Q: What does rev-vdW-DF2 give for hexagonal antiperovskite Ba3SbN?
A: The mean atomic volume is 32 Å3/atom.

Q: What does r2SCAN meta-GGA give for beta-tin tungstate?
A: The mean atomic volume is 17 Å3/atom.
Measurements on SnWO4 (Pnna) find a volume of 13.65 Å³/atom (diffraction).

Q: What does PBE0 give for Na2CaP4O12 (P4/nbm)?
A: The mean atomic volume is 12 Å3/atom.
As measured, it has a volume of 11.83 Å³/atom (diffraction).

Q: What does DFT (PBEsol) give for Ba4Mg (I4/mmm)?
A: The mean atomic volume is 51 Å3/atom.

Q: What does r2SCAN meta-GGA give for corundum-type V2O3 (R-3c)?
A: The mean atomic volume is 10 Å3/atom.
When V2O3 (R-3c) is measured, the volume is 9.88 Å³/atom (diffraction).

Task: estimate the r2SCAN meta-GGA result for the Fe-Co-Al compound Fe4CoAl5 (P4/mmm, no. 123) (without spin polarization).
Answer: mean atomic volume 11 Å3/atom

Q: What does r2SCAN meta-GGA give for Ruddlesden-Popper barium orthostannate?
A: The mean atomic volume is 16 Å3/atom.
Experimentally, it has a volume of 16.17 Å³/atom (diffraction).

Task: estimate the r2SCAN+D4 result for As2SO6 (P2_12_12, no. 18).
Answer: mean atomic volume 14 Å3/atom
Experimentally, it has a volume of 14.31 Å³/atom (diffraction).

Task: estimate the r2SCAN meta-GGA result for CsNb(PO4)2 (C2/m, no. 12).
Answer: mean atomic volume 17 Å3/atom
Measurements on it find a volume of 16.70 Å³/atom (diffraction).

Q: What does HSE06 hybrid DFT give for KNaTeO3 (P-3, no. 147)?
A: The mean atomic volume is 18 Å3/atom.

Q: What does r2SCAN+rVV10 give for Sr2Cu2CoO2Se2 (I4/mmm, no. 139)?
A: The mean atomic volume is 16 Å3/atom.
Experimentally, Sr2Cu2CoO2Se2 (I4/mmm) has a volume of 16.72 Å³/atom (298 K, diffraction).

Task: estimate the r2SCAN+rVV10 result for the La-Ni-Zn compound La11Ni4Zn9 (Cmmm, no. 65).
Answer: mean atomic volume 24 Å3/atom

Q: What does r2SCAN+U give for pyroxene NaMnGe2O6?
A: The mean atomic volume is 12 Å3/atom.

Q: What does r2SCAN meta-GGA give for EuIr2Si2 (I4/mmm)?
A: The mean atomic volume is 17 Å3/atom.
In the lab, it shows a volume of 16.78 Å³/atom (diffraction).

Task: estimate the r2SCAN meta-GGA result for W3Ni2N (P4132).
Answer: mean atomic volume 12 Å3/atom

Q: What does vdW-DF3-opt2 give for zinc perrhenate (P-3m1, no. 164)?
A: The mean atomic volume is 16 Å3/atom.

Q: What does r2SCAN+rVV10 give for NaInSe2 (I-42d)?
A: The mean atomic volume is 29 Å3/atom.
Measurements on NaInSe2 (R-3m) find a volume of 23.79 Å³/atom (diffraction).

Q: What does r2SCAN meta-GGA give for the Ta-Ga compound TaGa (Cmmm, no. 65)?
A: The mean atomic volume is 16 Å3/atom.

Q: What does r2SCAN meta-GGA give for the Ti-Mo compound TiMo4 (I4/m, no. 87)?
A: The mean atomic volume is 16 Å3/atom.

Q: What does r2SCAN meta-GGA give for GaSiO3 (P4_32_12, no. 96)?
A: The mean atomic volume is 14 Å3/atom.

Q: What does HSE06 hybrid DFT give for YPtSb (F-43m)?
A: The mean atomic volume is 24 Å3/atom.
In experiments on it, the volume is 23.05 Å³/atom (diffraction).

Q: What does r2SCAN meta-GGA give for YCrO4F (C2/m, no. 12)?
A: The mean atomic volume is 15 Å3/atom.

Task: estimate the r2SCAN meta-GGA result for the Pd-Nb-Al compound Pd2NbAl (P4/mmm, no. 123).
Answer: mean atomic volume 15 Å3/atom

Task: estimate the r2SCAN meta-GGA result for Fe4Ni (R-3m).
Answer: mean atomic volume 12 Å3/atom